{"compound": "HfNb3O8", "space_group": "Immm", "method": "SCAN", "density of states within about 0.4 eV of the Fermi energy [states/eV per atom]": 0.427}
{"compound": "LiScSe2", "space_group": "Imma", "method": "DFT-LDA", "effective mass of electrons [m0]": 0.39}
{"compound": "MgAl2HfO6", "space_group": "P4/mmm", "method": "DFT (PBEsol)", "effective mass of electrons [m0]": 0.35}
{"compound": "ordered GeS0.5Te0.5", "space_group": "Cm", "system": "+2% biaxial strain in the (001) plane, other dimensions held", "method": "PBEsol+SOC", "remark": "doubtful: the gap is so narrow that the bands may be crossed or inverted", "calculated bandgap energy [eV]": 0.14}
{"compound": "PdPtSbNa", "space_group": "P3m1", "method": "revTPSS", "remark": "doubtful: it includes the strain energy of another functional's geometry", "formation energy per atom [eV per atom]": -0.03}
{"compound": "AuNiO2", "space_group": "P63/mmc", "system": "+1.5% uniaxial strain along [1-100]", "method": "DFT (PBEsol)", "⟨ε⊥⟩ [%]": -0.510}
{"compound": "SrPbHf2O6", "space_group": "Pmm2", "method": "WC", "remark": "doubtful: it includes the strain energy of another functional's geometry", "formation energy per atom [eV per atom]": -3.10}
{"compound": "2H-barium cobaltite", "space_group": "P63/mmc", "system": "+2% biaxial strain in the (0001) plane, other dimensions held", "method": "DFT (PBEsol)", "density of states within about 0.2 eV of the Fermi energy [states/eV per atom]": 0.471, "spin polarization near the Fermi level [%]": -96.85, "highest spin magnetic moment among all atomic sites [μ_B]": 0.798, "E_strain [meV atom⁻¹]": 6.592, "mean in-plane stress (negative in compression) [GPa]": 4.253, "expt.": "unstrained BaCoO3 (hexagonal, chains of face-sharing CoO6 octahedra, P63/mmc): ordered moment = 0.53 μB (for Co, neutron powder diffraction)"}
{"compound": "Hg-1223 (HgBa2Ca2Cu3O8)", "system": "+0.8% uniaxial strain along [100]", "method": "MACE-MPA-0 (machine-learned potential)", "E_strain [meV atom⁻¹]": 0.439, "uniaxial stress (tension positive) [GPa]": 1.135}
{"compound": "InScF6", "space_group": "P-3m1", "method": "DFT (PBEsol)", "effective mass of electrons [m0]": 0.60}
{"compound": "RbCdGeAs2", "space_group": "P-1", "system": "-2.4% uniaxial strain along [100]", "method": "DFT (PBE)", "effective mass of electrons [m0]": 0.37}
{"compound": "Al3PAs2", "space_group": "P3m1", "method": "DFT (PBEsol)", "formation energy per atom [eV per atom]": -0.48}